Calculated properties

crystal  space group  system  theory  remark  result  measured
2H-VTe2  -  constrained to the TaTe2 lattice  r²SCAN+D3(BJ)  -  density of states N(E) averaged over approximately E_F ± 0.2 eV 0.229 states/eV per atom; spin polarization near E_F 79.81 %; maximum local spin moment 1.344 μB  -
β-Y2Si2O7  #12  at 3 gigapascals  PBEsol  -  average electron effective mass 0.52 m_e  -
Co2Ga2Se5  #164  at 4.5 gigapascals  rVV10  -  total magnetic moment per atom 0.2 μ_B/atom  -
CsIrF6  #166  +1.5% strain applied along the [0001] axis  MACE-MPA-0 (machine-learned potential)  -  atomic volume 21 Å^3/atom  -
Ag2GeSTe2  #36  -0.8% strain applied along the [100] axis  r²SCAN  -  strong-absorption edge at α = 10 × 10⁴ cm⁻¹ 0.964 eV; optical reflectivity at a wavelength of 589 nm 30.25 %; real refractive index (589 nm) 2.924; imaginary part of the refractive index at 589 nm 1.171; real refractive index (193 nm) 1.795; imaginary part of the refractive index at 193 nm 1.998  -
InGaAlTe3  #8  -  HSE06+D3  -  d_min(Te–first shell) 2.634 Å; longest Te–X distance (X = first-shell neighbor) 2.845 Å  -
In3GaP3Sb  #38  -  HSE06  -  atomic volume 26 Å^3/atom  -
La2S2Te  #164  -  r²SCAN  -  single-crystal elastic constant C33 78.41 GPa; single-crystal elastic constant C44 33.87 GPa; ν (Hill average) 0.312; longitudinal wave velocity of the polycrystalline aggregate 4.191 km s⁻¹; transverse wave speed c_T in a polycrystalline solid 2.189 km s⁻¹; Debye temperature from elastic constants 233.4 K  -
orthorhombic FeSi2  -  -1.5% (100) biaxial strain  GLLB-SC  -  hole eff. mass (directional harmonic avg.) 0.242 m_e  unstrained FeSi2 (Cmce): hole mass = 0.9 m_e (multi-band fit to Udono's measured conductivity)
AuTlBr4  C2/m  -  SCAN  -  average electron effective mass 0.65 m_e  -
PuTl3  Pm-3m  +1.5% biaxial strain in the (111) plane  r²SCAN  -  density of states N(E) averaged over approximately E_F ± 0.4 eV 1.470 states/eV per atom; maximum local spin moment 5.617 μB  -
Be2Cd3SSe4  I-4m2  +1.5% biaxial strain in the (001) plane  r²SCAN  -  hole eff. mass (directional harmonic avg.) 0.361 m_e; elastic strain energy 2.127 meV atom⁻¹; average in-plane stress (tensile positive) 1.046 GPa  -
NiCo6In  #123  -  MACE-MPA-0 (machine-learned potential)  without LO-TO splitting  highest-frequency Γ mode without LO–TO splitting 252 cm^-1  -
SrPdPt2O6  #65  -  LAK  -  atomic volume 13 Å^3/atom  -
BaBiSbO6  P312  -  SevenNet-0 (machine-learned potential)  -  G_VRH 30.11 GPa; Hill Young's modulus E_H 78.52 GPa; single-crystal elastic constant C11 147.2 GPa; single-crystal elastic constant C12 72.04 GPa; single-crystal elastic constant C13 40.58 GPa; single-crystal elastic constant C33 66.37 GPa  -
Pb2ZrSnO6  #6  -0.75% (001) biaxial strain  r²SCAN  -  longest O–X distance (X = first-shell neighbor) 2.241 Å; out-of-plane strain normal to (001) 0.682 %  -